When Rh2RuAl4 (space group R3m, rhombohedral) is calculated with r2SCAN+rVV10, the volume is 14.3 Å³/atom.

When monoclinic zirconium oxide (space group P21/c, monoclinic) ([100]–[010] shear strain: +2.25%) is calculated with PBEsol, the theoretical smallest direct gap is 3.626 eV. Measurements on unstrained ZrO2 (monoclinic, P21/c) find a smallest direct gap of 5.3 eV (electron energy loss spectroscopy).

When MgMnSe2 (space group P-4m2, tetragonal) (-1% biaxial strain parallel to (001)) is calculated with AM05, the net moment is 1.25 μB/atom.

We ran LAK on Ge2Si5C (space group P3m1, trigonal) and found that its density of states within about 0.2 eV of the Fermi level is 0.046 states/eV per atom.

We ran HSE06 on Sr2CrTaO6 (space group P4/mcc, tetragonal) (remark: not the ground state) and found that its net moment is 0.30 μB/atom.

When Pd4Ni (space group R-3m) (spins alternating (11-20) planes) is calculated with PBEsol, the density of states within about 0.4 eV of the Fermi level is 1.761 states/eV per atom, the largest spin moment on one atom is 0.680 μB and the energy relative to the ferromagnetic start is 71.88 meV per Ni atom.

When CrWN2 (space group Pmm2, orthorhombic) (+0.8% biaxial strain parallel to (001)) is calculated with r2SCAN, the volume is 9.3 Å³/atom.

We ran r2SCAN on Sc3O4At (space group P4/mmm, tetragonal) and found that its onset of strong absorption (10 per μm) is 3.068 eV, its reflectance at 589 nm is 19.11 %, its refractive index at 589 nm is 2.553, its extinction coefficient at 589 nm is 0.000, its refractive index at 193 nm is 2.312 and its extinction coefficient at 193 nm is 1.306.

When ordered Ag2Al0.5Ga0.5 (space group Pmc21, orthorhombic) is calculated with rMS-RPBEl (remark: doubtful: it includes the strain energy of another functional's geometry), the energy of formation is -0.09 eV/atom.

When Ge5S2SeTe2 (space group C2/m) is calculated with PET-OMat-S (machine-learned potential), the lowest optical phonon at the zone centre (negative if imaginary) is -121.6 cm⁻¹.

We ran TM on CrRh2Pb (space group I4/mmm) (-1% biaxial strain in the (001) plane) and found that its reflectance at 589 nm is 64.36 %, its refractive index at 589 nm is 3.841, its extinction coefficient at 589 nm is 4.435, its refractive index at 193 nm is 1.656 and its extinction coefficient at 193 nm is 1.972.

When AlGa5N5As (space group P3m1, trigonal) (at 3 GPa) is calculated with r2SCAN+rVV10 (remark: doubtful: the k-mesh, or the interpolation on it, may be too coarse), the density of states within about 0.4 eV of the Fermi level is 0.084 states/eV per atom.